## orthorhombic InKO6Te2 in Pnma, orthorhombic
r2SCAN results
volume: 16.3 Å^3/atom
experiment: volume 16.01 Å³/atom (298 K, diffraction)

## tetragonal Ge3Ru2 in P-4c2, tetragonal
vdW-DF-cx results
volume: 15.1 Å^3/atom
experiment: volume 14.76 Å³/atom (diffraction)

## H4B2O4 in P21/c
optB86b-vdW results
volume: 8.7 Å^3/atom
experiment: volume 8.98 Å³/atom (273 K, diffraction)

## inverse spinel Fe2O4Ti in Imma, orthorhombic
optB86b-vdW results
volume: 10.6 Å^3/atom
experiment: Fe2O4Ti (Fd-3m): volume 11.14 Å³/atom (diffraction)

## HgSO4 in Pmn21
PBE results
volume: 14.0 Å^3/atom
experiment: volume 12.59 Å³/atom (diffraction)

## Y2C electride in R-3m
revTPSS results
volume: 22.9 Å^3/atom
experiment: volume 22.71 Å³/atom (diffraction)

## hexagonal Rh3Th7 in P63mc, hexagonal
BLYP results
volume: 29.3 Å^3/atom
experiment: volume 27.40 Å³/atom (diffraction)

## TbVO4 in I41/amd
r2SCANh results
volume: 13.3 Å^3/atom
experiment: volume 13.44 Å³/atom (diffraction)

## monoclinic Ba2GaSe4 in P21/c, monoclinic
vdW-DF-cx results
volume: 29.7 Å^3/atom

## orthorhombic Ga2S4Sr in Fddd, orthorhombic
r2SCAN+D3 results
volume: 23.2 Å^3/atom

## Co2TiSi in Fm-3m
BEEF-vdW results
volume: 11.9 Å^3/atom

## grossite Al4CaO7
HSE06+D3 results
volume: 12.2 Å^3/atom
experiment: volume 12.40 Å³/atom (diffraction)